When trigonal BiCl<sub>6</sub>MgTl in P312, #149 ((11-20) biaxial strain, ε = +2.4%) is calculated with RS-DDH, the calculated band-gap energy is 5.59 eV.

We ran HSE06 hybrid DFT on monoclinic AuCoK<sub>2</sub>O<sub>4</sub> in Pm, #6 and found that its calculated band-gap energy is 4.04 eV.

We ran PBEsol+DMFT on orthorhombic CoO in Cmc2<sub>1</sub>, #36 and found that its calculated band-gap energy is 2.46 eV.

We ran HSE06 hybrid DFT on Pd10ZnAg in C2/m and found that its calculated band-gap energy is 0.00 eV.

When monoclinic AuCuRb<sub>2</sub>Se<sub>2</sub> in C2/m, #12 (+1% strain applied along the [100] axis) is calculated with DD-r²SCANH, the calculated band-gap energy is 3.10 eV.

We ran DFT (PBEsol) on cubic CrFeNb<sub>2</sub> in Fm-3m, #225 and found that its calculated band-gap energy is 0.00 eV.

We ran DFT (PBEsol) on PtAl3 in Pm-3m and found that its calculated band-gap energy is 0.00 eV.

We ran HSE06 hybrid DFT on tetragonal AgHg<sub>2</sub>InSe<sub>4</sub> in I-42m, #121 ((001) biaxial strain, ε = -3%) and found that its calculated band-gap energy is 0.36 eV.

We ran HSE06 hybrid DFT on La2CrMoO8 in C2 (+3% uniaxial strain along [001]) and found that its calculated band-gap energy is 2.36 eV.

We ran DFT-LDA on tetragonal Au<sub>2</sub>GaLaTi in I-4m2, #119 and found that its calculated band-gap energy is 0.00 eV.

We ran HSE06 hybrid DFT on rhombohedral NbO<sub>3</sub>Rb in R3m, #160 (cell parameters taken from KNbO<sub>3</sub>) and found that its calculated band-gap energy is 3.43 eV.

When Pb2Hg2Zn3Te7 in R3m is calculated with HSE06 hybrid DFT, the calculated band-gap energy is 1.22 eV.

When cubic InTi<sub>3</sub> in Pm-3n, #223 is calculated with revTPSS, the calculated band-gap energy is 0.00 eV.

We ran HSE06 hybrid DFT on hexagonal LiO in P63/mmc (-1.5% uniaxial strain along [11-20]) and found that its calculated band-gap energy is 4.17 eV. In the lab, unstrained LiO (P63/mmc) shows an optical gap of 3.0 eV (powder, 295 K, UV/Vis diffuse reflectance).

When TiWIrAl3 in Amm2 is calculated with GAM, the calculated band-gap energy is 0.00 eV.

When trigonal Al<sub>7</sub>As<sub>8</sub>Ga in P3m1, #156 is calculated with r²SCAN0, the calculated band-gap energy is 2.97 eV.

We ran DFT-LDA on Ni2CuAl3 in P-3m1 (on the lattice of Pd2CuAl3) and found that its calculated band-gap energy is 0.00 eV.

We ran rMS-RPBEl on trigonal Ba<sub>3</sub>O<sub>9</sub>Sc<sub>2</sub>Zr in P-3m1, #164 and found that its calculated band-gap energy is 0.00 eV.

When triclinic Ga<sub>2</sub>S<sub>2</sub>Te<sub>2</sub>Zn in P1, #1 is calculated with r²SCAN+D3(BJ)-ATM, the calculated band-gap energy is 1.86 eV.

When monoclinic LiNaSe<sub>3</sub>Zr in C2/m, #12 ((001) biaxial strain, ε = +1.6%) is calculated with DD-RSH-CAM, the calculated band-gap energy is 2.38 eV.

We ran HSE06 hybrid DFT on KTaO3 in Pm-3m (+5.4% shear strain between [001] and [110]) and found that its calculated band-gap energy is 3.38 eV. In the lab, unstrained KTaO3 (perovskite, Pm-3m) shows a band gap of 3.5 eV.

We ran HSE06 hybrid DFT on rhombohedral As<sub>2</sub>Cs<sub>2</sub>K<sub>2</sub>Zn in R-3m, #166 and found that its calculated band-gap energy is 1.28 eV.

When tetragonal CaGa<sub>2</sub>PdSn in I4mm, #107 (cell parameters taken from CaPdGa<sub>2</sub>Ge) is calculated with HSE06 hybrid DFT, the calculated band-gap energy is 0.00 eV.

We ran r2SCAN meta-GGA on NbVO5 in Pmn21 (+2.4% biaxial strain in the (001) plane, other dimensions held) and found that its calculated band-gap energy is 2.19 eV.